{"formula": "ZrTiMoN3", "sg": "P312", "xc": "GGA-PBEsol", "K_0 [GPa]": 297}
{"formula": "Pt2PdAl", "sg": "P4/mbm, #127", "xc": "SevenNet-0 (machine-learned potential)", "remark": "doubtful: it relaxed to a cell whose proportions differ from the given one's by over 8%", "K_0 [GPa]": 185}
{"formula": "Ca2Pd3Ag", "sg": "R-3m", "xc": "GGA-PBEsol", "K_0 [GPa]": 99}
{"formula": "NaSrP", "sg": "F-43m, #216", "xc": "PET-OMAD-S (machine-learned potential)", "K_0 [GPa]": 29}
{"formula": "ordered NaMgAs0.5Sb0.5", "sg": "P4mm, #99", "xc": "N12", "K_0 [GPa]": 33}
{"formula": "ordered Ga0.625Al0.375Sb0.25As0.75", "sg": "Amm2, #38", "xc": "PET-OMAD-S (machine-learned potential)", "K_0 [GPa]": 60}
{"formula": "scandium vanadate", "sg": "P2/c, #13", "xc": "GGA-PBEsol", "K_0 [GPa]": 161, "lab value": "ScVO4 (zircon, I41/amd): bulk modulus 178 GPa (300 K, high-pressure powder XRD)"}
{"formula": "Al2GeTe", "sg": "I-42d, #122", "xc": "PET-OMAD-S (machine-learned potential)", "K_0 [GPa]": 52}
{"formula": "Sb2S2Se", "sg": "R-3m", "xc": "rev-vdW-DF2", "K_0 [GPa]": 40}
{"formula": "K5AuO2Se", "sg": "P4/mmm, #123", "xc": "GGA-PBEsol", "K_0 [GPa]": 26}
{"formula": "ordered Mg0.25Cd0.25Zn0.5Se", "sg": "P-42m, #111", "xc": "GGA-PBEsol", "K_0 [GPa]": 57}
{"formula": "Zr3Ti3Ge2P", "sg": "P-62m", "xc": "GGA-PBEsol", "K_0 [GPa]": 150}
{"formula": "V2Ru2CoPt3", "sg": "Fmmm, #69", "xc": "SevenNet-l3i5 (machine-learned potential)", "K_0 [GPa]": 252}
{"formula": "Ti2RuRh", "sg": "Fm-3m, #225", "xc": "PET-OMAD-S (machine-learned potential)", "K_0 [GPa]": 199}
{"formula": "Na2CdBr4", "sg": "Cmmm, #65", "xc": "PBEsol+D3(BJ)", "K_0 [GPa]": 19}
{"formula": "ZrNbSi2", "sg": "P21/m", "xc": "PET-OMat-S (machine-learned potential)", "K_0 [GPa]": 160}